Q: What does GW (G0W0 from PBE) give for wurtzite GaN (P63mc)?
A: The computed E_gap is 2.8 eV.
Experiment gives it a band gap of 3.39 eV (wurtzite, 298 K).

Q: What does HSE06 give for Pb₂HfTiO₆ (P4/mmm)?
A: The computed E_gap is 2.8 eV.

Task: estimate the LDA result for CuSbS₂ (Pnma) (applied [100]–[001] shear of +3.6%).
Answer: computed E_gap 0.5 eV
In the lab, unstrained CuSbS2 (Pnma) shows a band gap of 1.4 eV (powder, diffuse reflectance).

Task: estimate the PBEsol result for InSbNi2O6 (R3) (+2% biaxial strain in the (0001) plane, other dimensions held) (remark: doubtful: the gap is so narrow that the bands may be crossed or inverted).
Answer: computed E_gap 0.1 eV

Task: estimate the MS2 result for 3R-NbS₂ (applied [0001]–[112̄0] shear of +2.25%).
Answer: computed E_gap 0.0 eV
As measured, unstrained NbS2 (2H, P63/mmc) has a band gap of 0 eV (a metal, no gap).

Task: estimate the PBEsol result for MoCuCo₂ (P4/mmm).
Answer: computed E_gap 0.0 eV

Task: estimate the r2SCAN result for GaAlO₃ (Pm3̄m).
Answer: computed E_gap 0.0 eV
Measurements on GaAlO3 (alloy, R-3c) find a band gap of 6.45 eV (film, XPS energy-loss onset).

Q: What does PBE0@PBE give for ReO3-type WO₃ (biaxially strained by -1% in the (110) plane)?
A: The computed E_gap is 2.8 eV.
In experiments on unstrained WO3 (P21/c), the band gap is 2.7 eV (indirect).

Q: What does LDA give for K2CaC2O6 (R-3m) (+3% biaxial strain in the (0001) plane, other dimensions held)?
A: The computed E_gap is 4.3 eV.

Task: estimate the GLLB-SC result for Ga₃PAs₂ (Cm) (uniaxial strain ε = +1% along [010]).
Answer: computed E_gap 1.1 eV

Task: estimate the revPBE result for HfLiTeSe (R3m) (at 8 GPa).
Answer: computed E_gap 0.0 eV

Q: What does LDA give for MgSnP2 (R3m)?
A: The computed E_gap is 0.0 eV.

Task: estimate the HSE06@PBE result for Zn₄Se₃Te (Cm).
Answer: computed E_gap 1.7 eV

Q: What does LDA give for WSSe (P-6m2)?
A: The computed E_gap is 0.8 eV.
Measurements on WSSe (P3m1) find an optical gap of 1.9 eV (film, 1 layer, 0 K, photoluminescence).

Task: estimate the HSE06 result for CsAu2Cl3 (Cmcm).
Answer: computed E_gap 3.2 eV

Q: What does HSE06@PBE give for HfSSe (P3̄m1) (P3̄m1 ordering, 38% unlike pairs)?
A: The computed E_gap is 1.4 eV.

Q: What does MS2 give for MgMn₄O₈ (R3̄m)?
A: The computed E_gap is 0.0 eV.

Task: estimate the SCAN result for Ge-III (uniaxial strain ε = +0.75% along [110]).
Answer: computed E_gap 0.3 eV

Q: What does r2SCAN+rVV10 give for Ag₉InSnSb (P4mm)?
A: The computed E_gap is 0.0 eV.

Task: estimate the PBE result for SrIn₂Ag (P4/mmm) (ε = +3% along [100], all other strain components zero).
Answer: computed E_gap 0.0 eV

Task: estimate the PBEsol result for ZrVGe₄ (F222).
Answer: computed E_gap 0.0 eV

Q: What does HSE06@PBE give for an isolated sheet of WSeTe (both in-plane lattice constants changed by -2.4%)?
A: The computed E_gap is 1.8 eV.

Q: What does LDA give for SnGe₅N₈ (Pm)?
A: The computed E_gap is 1.6 eV.

Task: estimate the LDA result for marcasite-type RuP₂ (uniaxial strain ε = +3% along [100]).
Answer: computed E_gap 0.3 eV
When unstrained RuP2 (Pnnm) is measured, the optical gap is 0.8 eV (single crystal, 298 K, contains 0.85 wt% Sn from flux, optical absorption edge).